Simulation summary

Ga$_2$Al$_3$P$_4$Sb (space group Imm2), As on the P site (site 3 of 4), substituted fraction x = 1/12; DD-r2SCANH+SOC; calculated widest gap near the Fermi level 1.493 eV; calculated gap between filled and empty levels 1.493 eV
scheelite strontium tungstate (space group I4$_1$/a), Se on the W site, substituted fraction x = 1/4; DFT-PBEsol (remark: doubtful: it relaxed to a cell whose proportions differ from the given one's by over 8%); calculated widest gap near the Fermi level 4.106 eV; calculated gap between filled and empty levels 4.106 eV
In$_3$GaSe$_3$S, Zn on the Ga site in a sheet, substituted fraction x = 1/4; DFT-PBEsol; calculated widest gap near the Fermi level 1.149 eV; calculated gap between filled and empty levels 0.126 eV
CdI2-type nickel dioxide, In on the Ni site, substituted fraction x = 1/9; HSE06+D3(BJ); calculated widest gap near the Fermi level 1.179 eV; calculated gap between filled and empty levels 0.000 eV; net spin moment of the cell 1 μB; largest spin moment on one atom 0.202 μB
zirconium trisulfide (ZrS$_3$) (space group P2$_1$/m); DSH; calculated widest gap near the Fermi level 2.263 eV; calculated gap between filled and empty levels 2.263 eV; vs experiment: band gap 2.0 eV (roughly, at an unstated temperature)
lanthanum diselenide (LaSe$_2$) (space group Pma2), As on the Se site (site 4 of 4), substituted fraction x = 1/16; hybrid DFT (HSE06); calculated widest gap near the Fermi level 0.260 eV; calculated gap between filled and empty levels 0.000 eV; vs experiment: LaSe2 (P21/c): band gap 1.06 eV (film, optical transmission)
rock-salt GaN (space group Fm-3m), Fe substituting for Ga, 1 in 27; hybrid DFT (HSE06) (remark: doubtful); calculated widest gap near the Fermi level 1.816 eV; net spin moment of the cell 1.001 μB; largest spin moment on one atom 1.067 μB; vs experiment: undoped GaN (wurtzite, P63mc): band gap 3.4 eV (optical)
α-cristobalite GeO2 (space group P41212), Pb substituting for Ge, 1 in 8; DD-RSH-CAM; calculated widest gap near the Fermi level 6.947 eV; calculated gap between filled and empty levels 6.947 eV; vs experiment: undoped GeO2 (rutile, P42/mnm): optical gap 5.35 eV (direct-allowed transition)
K$_2$Li$_2$PbO$_4$ (space group C2/m), neutral Li vacancy, supercell size: 27 atoms; DFT (r2SCAN); calculated widest gap near the Fermi level 1.930 eV; calculated gap between filled and empty levels 0.400 eV
BaCa$_2$MgSe$_4$ (space group Cmcm), I on the Se site (next to 2 Mg), 6.25% I doping; hybrid DFT (HSE06); calculated widest gap near the Fermi level 2.634 eV; calculated gap between filled and empty levels 0.000 eV
Ca$_2$ZrO$_4$ (space group Pbam), H on the O site (5-fold site), substituted fraction x = 1/16; DD-PBE0; calculated widest gap near the Fermi level 4.335 eV; calculated gap between filled and empty levels 1.727 eV; net spin moment of the cell 1 μB; largest spin moment on one atom 0.234 μB
Al$_4$NP$_2$As (space group Cm), neutral N on the As site, supercell size: 32 atoms; DFT (r2SCAN); calculated widest gap near the Fermi level 0.653 eV; calculated gap between filled and empty levels 0.653 eV
CaSn$_2$O$_4$ (space group Imma); hybrid DFT (HSE06); calculated widest gap near the Fermi level 2.476 eV; calculated gap between filled and empty levels 2.476 eV
Rb3PoH (space group R-3m), neutral Rb interstitial, 35-atom cell; DSH; calculated widest gap near the Fermi level 2.664 eV; largest spin moment on one atom 0.072 μB
BiIn2SbTe6, neutral Te vacancy (site 1 of 6) in a sheet, 20-atom cell; r2SCAN+rVV10; calculated widest gap near the Fermi level 0.761 eV; calculated gap between filled and empty levels 0.761 eV
AlGeTe$_3$, neutral Al vacancy in a sheet, supercell size: 40 atoms; mBEEF (remark: doubtful); calculated widest gap near the Fermi level 1.123 eV
magnesium oxalate (MgC$_2$O$_4$) (space group P2$_1$/c); DD-r2SCANH; calculated widest gap near the Fermi level 7.536 eV; calculated gap between filled and empty levels 7.536 eV
Cs$_2$KIrO$_6$ (space group Fm-3m); hybrid DFT (HSE06); calculated widest gap near the Fermi level 1.637 eV; calculated gap between filled and empty levels 1.637 eV
wolframite-type scandium niobate (space group P2/c), Ru on the Sc site, substituted fraction x = 1/4; hybrid DFT (HSE06); calculated widest gap near the Fermi level 2.184 eV; calculated gap between filled and empty levels 2.184 eV; net spin moment of the cell 1 μB; largest spin moment on one atom 0.727 μB; vs experiment: undoped ScNbO4 (monoclinic wolframite-type, P2/c): band gap 4.8 eV (powder, UV-vis diffuse reflectance)
Ca$_3$MgO$_4$ (space group P4/mmm), neutral O vacancy (next to 2 Ca and 4 Mg), supercell size: 32 atoms; DFT-PBEsol; calculated widest gap near the Fermi level 1.974 eV; calculated gap between filled and empty levels 0.725 eV
Al7P3As4 (space group R3m); hybrid DFT (HSE06); calculated widest gap near the Fermi level 2.032 eV; calculated gap between filled and empty levels 2.032 eV
potassium tetrafluoroargentate(III) (KAgF$_4$) (space group I4/mcm); hybrid DFT (HSE06); calculated widest gap near the Fermi level 4.088 eV; calculated gap between filled and empty levels 4.088 eV
Mg2Cd3Se2Te3 (space group Cm), Sb substituting for Te (site 2 of 3), 1 in 9; hybrid DFT (HSE06); calculated widest gap near the Fermi level 1.348 eV; calculated gap between filled and empty levels 0.000 eV
Zn6SeTe5 (space group Pm); HSEsol; calculated widest gap near the Fermi level 1.799 eV; calculated gap between filled and empty levels 1.799 eV
Cd$_2$SnSe$_4$ (space group I-42m), Br on the Se site, substituted fraction x = 1/20; DFT-PBEsol; calculated widest gap near the Fermi level 0.538 eV; calculated gap between filled and empty levels 0.000 eV
Cu$_2$HgGeS$_3$Se (space group Cm), Ga on the Hg site, substituted fraction x = 1/4; HSEsol; calculated widest gap near the Fermi level 0.575 eV; calculated gap between filled and empty levels 0.000 eV
Cs$_2$NaFeBr$_6$ (space group I4/mmm), neutral Na interstitial, supercell size: 30 atoms; DFT-PBEsol (remark: not the ground state); calculated widest gap near the Fermi level 0.486 eV; calculated gap between filled and empty levels 0.000 eV
α-cristobalite SiO2 (space group P41212), C substituting for Si, 1 in 16; AM05; calculated widest gap near the Fermi level 5.798 eV; calculated gap between filled and empty levels 5.798 eV; vs experiment: undoped SiO2 (phase not stated): band gap 9.0 eV (indirect)
chalcopyrite CuBSe$_2$, Zn on the B site, substituted fraction x = 1/8; hybrid DFT (HSE06); calculated widest gap near the Fermi level 2.486 eV; calculated gap between filled and empty levels 0.000 eV
Ba$_2$V$_3$O$_9$ (space group P2$_1$), Ti on the vanadium site (site 3 of 3), substituted fraction x = 1/6; AM05 (remark: doubtful); calculated widest gap near the Fermi level 2.065 eV
titanite-type CaGe$_2$O$_5$ (space group C2/c), Fe on the Ge site (6-fold site), substituted fraction x = 1/8; r2SCANh; calculated widest gap near the Fermi level 2.140 eV; calculated gap between filled and empty levels 2.140 eV; net spin moment of the cell 4 μB; largest spin moment on one atom 3.299 μB
bromellite (beryllia), Ge on the Be site, substituted fraction x = 1/36; hybrid DFT (HSE06); calculated widest gap near the Fermi level 4.797 eV; calculated gap between filled and empty levels 4.797 eV; vs experiment: undoped BeO (P63mc): band gap 10.6 eV